* cubic double perovskite Sr2AlTaO6: DFT (PBEsol) onset of strong absorption (10 per μm) 4.361 eV, reflectance at 589 nm 14.87 %, refractive index at 589 nm 2.255, extinction coefficient at 589 nm 0.000, refractive index at 193 nm 1.999
* NbHfB2 (space group Amm2): OFR2 volume 12.0 Å³ per atom
* Co12Cu3Pd (space group P-6m2): DFT (PBEsol) volume 10.8 Å³ per atom
* Nb4W2AgCu (space group R-3m, #166): r2SCAN meta-GGA density of states within about 0.2 eV of the Fermi level 0.837 states/eV per atom, shear modulus (Hill average) 46.11 GPa, Young's modulus (Hill average) 128.5 GPa, elastic constant C11 272.6 GPa, elastic constant C12 172.2 GPa, elastic constant C13 157.4 GPa
* Cu7Sn3 (space group C2/m, #12), +3% uniaxial strain parallel to [001]: r2SCAN meta-GGA lattice constant a 14.05 Å, lattice constant b 3.874 Å, lattice constant c 5.609 Å, density 8.947 g/cm³, mean distance to the nearest neighbour 2.648 Å, shortest distance from Sn to its first shell of neighbours 2.655 Å
* RhPd (space group I41/amd), +2% uniaxial strain along [001]: PBEsol+DMFT calculated band gap 0.00 eV
* Fe3As2O8 (space group P-1, #2), +2% equibiaxial strain in (001), other strain components zero: HSE06 hybrid DFT (remark: doubtful: two programs disagree under PBEsol) energy relative to the unstrained cell 6.381 meV/atom
* Pb2Cd2SSe3 (space group Cm, #8): MACE-MPA-0 (machine-learned potential) volume 25.9 Å³ per atom
* NiMnSb2O8 (space group Cmmm): TM (remark: doubtful: it includes the strain energy of another functional's geometry) formation energy -1.54 eV per atom
* C18H10Cl2O2S2 (space group P-1, #2): r²SCAN+D4 volume 11.1 Å³ per atom [measured: volume 11.20 Å³/atom (130 K, diffraction)]
* MnCoNi14 (space group Amm2, #38): optPBE-vdW density of states within about 0.4 eV of the Fermi level 1.481 states/eV per atom, spin polarisation near the Fermi level -50.66 %, largest spin moment on one atom 3.076 μB
* Cd4MgO5 (space group R3m), at 8 GPa: PET-OMat-S (machine-learned potential) volume 14.9 Å³ per atom